Simulation summary

TiNbC2 (P4/mmm), +1.5% biaxial strain in the (001) plane / DFT-r2SCAN / density of states within about 0.2 eV of the Fermi level 0.311 states/eV per atom / mean Fermi velocity 6.725 10⁵ m/s
rhombohedral PbMgO3 (R3c), at 5 GPa / PW91 / calculated smallest direct gap 1.202 eV
HfSTe (P-6m2) / PBE+D3(BJ) / density of states within about 0.2 eV of the Fermi level 0.515 states/eV per atom
Ruddlesden-Popper Sr2TiO4 (I4/mmm) / rigid-ion Morse (force field) (remark: without LO-TO splitting) / highest zone-center phonon frequency 691 cm⁻¹ [measured: highest zone-centre phonon = 578 cm⁻¹ (powder, Raman)]
fluorite-type Ga2Au / DFT-PBE (remark: without LO-TO splitting) / highest zone-center phonon frequency 137 cm⁻¹
tetragonal perovskite NbKO3, +1.5% biaxial strain in the (001) plane / DFT (LDA) (remark: without LO-TO splitting) / highest zone-center phonon frequency 535 cm⁻¹ [measured: unstrained NbKO3 (orthorhombic perovskite, Amm2): highest zone-centre phonon = 600 cm⁻¹ (ceramic, 300 K, Raman)]
monoclinic TiZrN2 (C2/m) / DFT-PBE / density of states within about 0.4 eV of the Fermi level 0.402 states/eV per atom
triclinic HfCa4N4 (P-1), +2% biaxial strain in the (100) plane / RPBE / calculated smallest direct gap 1.395 eV
AlN / DFT-PBEsol / lowest optical phonon at the zone centre (negative if imaginary) 234.4 cm⁻¹
2H-CuAlO2 (P63/mmc) / DFT-PBEsol / lowest optical phonon at the zone centre (negative if imaginary) 72.19 cm⁻¹ / mean electronic relative permittivity 5.652 [measured: CuAlO2 (R-3m): electronic permittivity = 3.6 (single crystal, along c, refractive index from interference fringes)]
B20 RuGe (P2_13) / DFT-PBEsol / volume 14.1 Å³ per atom
rhombohedral ZnPb3Se4 (R-3m) / r²SCAN0 / calculated smallest direct gap 1.476 eV
Sn2SeTe, 2D sheet, +3% biaxial strain in its plane / DFT-PBEsol (remark: doubtful: the k-points may have missed a band edge, or a crossing of bands) / electron affinity 3.65 eV
tetragonal ZnMgTe2 (P-4m2), +2% biaxial strain in the (001) plane / DFT-PBE / energy relative to the unstrained cell 3.430 meV/atom / mean in-plane stress, positive in tension 0.886 GPa
hexagonal In2CaAsP (P6_3mc) / SevenNet-0 (machine-learned potential) (remark: without LO-TO splitting) / highest zone-center phonon frequency 229 cm⁻¹
orthorhombic PtIrMoW (Pmm2) / DFT-PBEsol / formation energy -0.34 eV per atom
hexagonal Al3Hf3C5 (P6_3/mmc), at 2 GPa / DFT-PBE / density of states within about 0.4 eV of the Fermi level 0.083 states/eV per atom
tetragonal NbRuN2 (P4/mmm) / DFT-PBE / formation energy -0.14 eV per atom
NiAgAl2 (R3m), +3% biaxial strain in the (0001) plane, other dimensions held / DFT-r2SCAN / calculated band gap 0.00 eV
ZrSi4C5 (Imm2) / PET-MAD-S 1.6 (machine-learned potential) / formation energy -0.20 eV per atom
CaSrO4 (C2/m) / DFT-PBEsol / calculated band gap 2.95 eV
monoclinic NaBaP6 (Cm) / DFT-PBE / volume 23.6 Å³ per atom
HfMoCN (P3m1) / DFT-r2SCAN (remark: doubtful) / formation energy -0.60 eV per atom
orthorhombic Zr2CaBaO6 (Cmmm) / DFT-PBEsol / volume 14.0 Å³ per atom